monoclinic Pt3TiSe8 (C2/m), +1.2% isotropic strain within the (100) plane by r2SCAN+D3(BJ) → lattice constant a 22.55 Å, lattice constant b 3.731 Å, lattice constant c 6.419 Å, density 8.100 g/cm³, mean distance to the nearest neighbour 2.527 Å, shortest distance from Ti to its first shell of neighbours 2.577 Å
trigonal GaInSb2 (P3m1) by GGA-PBEsol → lattice constant a 4.453 Å, lattice constant c 7.350 Å, density 5.631 g/cm³, mean distance to the nearest neighbour 2.697 Å, shortest distance from Ga to another atom 2.657 Å
monoclinic VTaO5 (C2/m), +1% isotropic strain within the (001) plane by GGA-PBE → lattice constant a 8.231 Å, lattice constant b 6.602 Å, lattice constant c 8.586 Å, density 4.484 g/cm³, mean distance to the nearest neighbour 1.790 Å, shortest distance from Ta to its first shell of neighbours 1.837 Å
HgZn7Se4S4 (Pm), -1% biaxial strain in the (001) plane by GGA-PBE → lattice constant a 6.858 Å, lattice constant b 3.952 Å, lattice constant c 13.19 Å, density 5.120 g/cm³, mean distance to the nearest neighbour 2.397 Å, shortest distance from Se to its first shell of neighbours 2.450 Å
rock-salt silver chloride, +2.4% isotropic strain within the (111) plane by GGA-PBEsol → lattice constant a 5.459 Å, density 5.868 g/cm³, mean distance to the nearest neighbour 2.730 Å, shortest distance from Ag to its first shell of neighbours 2.730 Å, longest distance from Ag to its first shell of neighbours 2.730 Å, strain normal to the (111) plane -4.153 % [measured: unstrained AgCl (halite type, Fm-3m): density = 5.55 g/cm³ (X-ray density); unstrained AgCl (rock salt, Fm-3m): a = 5.545 Å (293 K)]
hexagonal Mn3Ta7B8 (P6/mmm) by GGA-PBE → lattice constant a 8.285 Å, lattice constant c 3.315 Å
Al4Hf3C6 (R-3m), -1.5% biaxial strain in the (0001) plane by GGA-PBEsol → lattice constant a 3.252 Å, lattice constant c 48.98 Å, density 7.947 g/cm³, mean distance to the nearest neighbour 2.090 Å, shortest distance from Al to its first shell of neighbours 1.908 Å, longest distance from Al to its first shell of neighbours 2.202 Å
trigonal Sn2NbS6 (P-3m1), pressure: 2 GPa by rVV10 → lattice constant a 3.608 Å, lattice constant c 17.01 Å, density 4.527 g/cm³, mean distance to the nearest neighbour 2.567 Å, shortest distance from Nb to its first shell of neighbours 2.539 Å, longest distance from Nb to its first shell of neighbours 2.539 Å
rhombohedral InSbSe3 (R3m) by GGA-PBEsol → lattice constant a 4.035 Å, lattice constant c 25.81 Å, density 6.482 g/cm³, mean distance to the nearest neighbour 2.772 Å, shortest distance from Se to its first shell of neighbours 2.727 Å, longest distance from Se to its first shell of neighbours 3.044 Å [measured: InSbSe3 (α, orthorhombic): density = 6.07 g/cm³]
SrBi2Ta2O9 (I4/mmm), -1% biaxial strain in the (001) plane by r²SCAN → lattice constant a 3.872 Å, lattice constant c 24.96 Å, density 8.977 g/cm³, mean distance to the nearest neighbour 2.103 Å, shortest distance from O to its first shell of neighbours 1.889 Å, longest distance from O to its first shell of neighbours 2.301 Å [measured: unstrained SrBi2Ta2O9 (orthorhombic layered perovskite, Cmc21): density = 8.785 g/cm³ (theoretical density from lattice constants); unstrained SrBi2Ta2O9 (I4/mmm): a = 3.927, c = 25.142 Å (diffraction)]
cubic SnTiSr2O6 (Fm-3m), pressure: 3 GPa by GGA-PBE → lattice constant a 8.004 Å, density 5.670 g/cm³, mean distance to the nearest neighbour 2.138 Å, shortest distance from O to its first shell of neighbours 1.953 Å, longest distance from O to its first shell of neighbours 2.049 Å, change in volume -1.835 %
W2S3Te (Imm2), -1.2% biaxial strain in the (010) plane by PBE+D3(BJ) → lattice constant a 3.196 Å, lattice constant b 25.94 Å, lattice constant c 5.494 Å, density 8.625 g/cm³, mean distance to the nearest neighbour 2.451 Å, shortest distance from W to its first shell of neighbours 2.387 Å
Al2CO (P-6m2), at 6 GPa by GGA-PBEsol → lattice constant a 3.413 Å, lattice constant c 4.034 Å, density 3.345 g/cm³, mean distance to the nearest neighbour 1.971 Å, shortest distance from Al to its first shell of neighbours 1.971 Å, longest distance from Al to its first shell of neighbours 2.017 Å [measured: Al2CO (wurtzite type, P63mc) at ambient pressure: density = 3.09 g/cm³ (X-ray density, x-ray diffraction)]
delta2-molybdenum mononitride, uniaxial strain ∥ [1-100]: -1.5% by GGA-PBE → lattice constant a 2.829 Å, lattice constant c 5.697 Å, density 9.160 g/cm³, mean distance to the nearest neighbour 2.170 Å, shortest distance from N to its first shell of neighbours 2.170 Å, longest distance from N to its first shell of neighbours 2.175 Å [measured: unstrained MoN (hexagonal): density = 9.2 g/cm³ (298 K)]
CdI2-type manganese(II) iodide, pressure: 8 GPa by rev-vdW-DF2 (remark: not the ground state) → lattice constant a 3.860 Å, lattice constant c 6.195 Å, density 6.412 g/cm³, mean distance to the nearest neighbour 2.778 Å, shortest distance from I to its first shell of neighbours 2.778 Å, longest distance from I to its first shell of neighbours 2.778 Å [measured: MnI2 (CdI2 type, P-3m1) at ambient pressure: a = 4.16, c = 6.82 Å, density = 5.04 g/cm³ (from neutron lattice constants)]
WMoS4, sheet, -2% uniaxial strain in its plane, at right angles to a shortest lattice vector by r²SCAN → lattice constant a 3.200 Å, lattice constant b 5.406 Å, mean distance to the nearest neighbour 2.391 Å, height between the outermost atoms 3.128 Å, shortest distance from S to its first shell of neighbours 2.386 Å, longest distance from S to its first shell of neighbours 2.409 Å